When AuGaZr2O6 [Pmm2] is calculated with HSE06@PBE, the calculated VBM–CBM gap is 1.71 eV.
We ran PBEsol on ZrMoP2 [Imm2] (+1.5% uniaxial strain along [001], other dimensions held) and found that its average nearest-neighbor distance ⟨dNN⟩ is 2.502 angstrom, its shortest bond length from P to its first coordination sphere is 2.442 angstrom and its d_max from P to its first coordination shell is 2.635 angstrom.
We ran PBEsol on ordered Sc0.5In0.5N [R-3m] and found that its ε(0) is 42.6.
We ran PET-MAD-S 1.6 (machine-learned potential) on CsTlBr2 [P-3m1] and found that its ΔHf is -1.58 eV per atom.
We ran PET-OMat-S (machine-learned potential) on Pb3SeTe2 [P-6m2] and found that its incompressibility is 40 GPa.
We ran PBEsol on SnCu2Ag [Amm2] (+2% biaxial (100) strain at constant perpendicular cell length) and found that its average nearest-neighbor distance ⟨dNN⟩ is 2.697 angstrom, its shortest bond length from Ag to its first coordination sphere is 2.718 angstrom and its d_max from Ag to its first coordination shell is 3.113 angstrom.
When Co3Hf3Ge2Si [P-6] is calculated with PBEsol, the magnetization M is 0.04 μB per atom.
We ran PBEsol on InGa3O6 [Cm] (-1.6% biaxial strain in the (100) plane) and found that its a is 11.38 angstrom, its b-axis lattice constant is 3.125 angstrom, its c-axis lattice parameter is 6.643 angstrom, its theoretical density is 6.177 g cm⁻³, its average nearest-neighbor distance ⟨dNN⟩ is 1.891 angstrom and its shortest bond length from Ga to its first coordination sphere is 1.793 angstrom.
When CrN [P-6m2] (in the unit cell of MoN) is calculated with PBE, the magnetization M is 0.36 μB per atom.
When Cu2AgCl3 [I-4m2] is calculated with PBEsol (remark: doubtful: the gap is so narrow that the bands may be inverted), the mh* (harmonic average over directions) is 0.531 mₑ.
When Sr2TiPbO6 [P4/mmm] (at 3 GPa) is calculated with PBEsol, the calculated Eg^dir is 1.002 eV.
When ordered Mo0.5W0.5O3 [Amm2] (-1.6% isotropic strain within the (001) plane) is calculated with r2SCAN (remark: doubtful: it includes the strain energy of another functional's geometry), the E_strain is 5.770 meV/atom.
When cubic Sn2K2O3 (+1.6% isotropic strain within the (111) plane) is calculated with WC, the mh* (harmonic average over directions) is 0.199 mₑ, the E_strain is 1.913 meV/atom and the ⟨σ∥⟩ (tension positive) is 0.920 GPa.
When AlYLa2O6 [P4/mmm] (in the unit cell of La2RuAlO6) is calculated with PBE, the calculated VBM–CBM gap is 1.19 eV.
We ran PBE+D3(BJ) on WSTe [P1] and found that its ΔHf is -0.48 eV per atom.
When beta-NaS [P63/mmc] (+3% biaxial (0001) strain at constant perpendicular cell length) is calculated with GW (G0W0@PBEsol), the calculated VBM–CBM gap is 2.90 eV.
We ran LDA (VWN) on CdCl2-type NiCl2 [R-3m] and found that its maximum site-projected spin moment is 1.413 μB. As measured, it has an ordered moment of 2.11 μB (for Ni).
We ran MACE-MPA-0 (machine-learned potential) on Sn3SSe2 [P-3m1] (at 1.5 GPa) (remark: without LO-TO splitting) and found that its highest optical phonon frequency at Γ is 205 cm^-1.
We ran PET-OMat-S (machine-learned potential) on TaSiC2 [R3m] (on the lattice of TiSiC2) and found that its polycrystalline shear modulus in the Voigt-Reuss-Hill approximation is 82.77 GPa, its Hill-averaged Young's modulus is 221.3 GPa, its elastic modulus C11 is 369.6 GPa, its elastic modulus C12 is 137.5 GPa, its elastic modulus C13 is 147.1 GPa and its elastic modulus C33 is 435.5 GPa.
We ran rev-vdW-DF2 on Sn2PbBaO6 [Amm2] (-0.8% isotropic strain within the (001) plane) and found that its E_strain is 1.874 meV/atom and its ⟨σ∥⟩ (tension positive) is -2.402 GPa.
We ran r2SCAN on K6MnO4 [P63mc] (spins ferromagnetic) and found that its maximum site-projected spin moment is 3.871 μB.
We ran PW91 on CuCs2F6 [Fm-3m] and found that its average volume per atom is 20.1 Å³ per atom. When CuCs2F6 (Fm-3m) is measured, the volume is 19.41 Å³/atom (diffraction).
We ran PBE on IrRu6 [P-3m1] and found that its N(E) within ~0.4 eV of EF is 0.850 states/eV per atom.
When Al3NP2 [P3m1] is calculated with PET-OMat-S (machine-learned potential), the polycrystalline shear modulus in the Voigt-Reuss-Hill approximation is 45.39 GPa, the Hill-averaged Young's modulus is 117.5 GPa, the elastic modulus C11 is 147.7 GPa, the elastic modulus C12 is 59.54 GPa, the elastic modulus C13 is 59.84 GPa and the elastic modulus C33 is 213.7 GPa.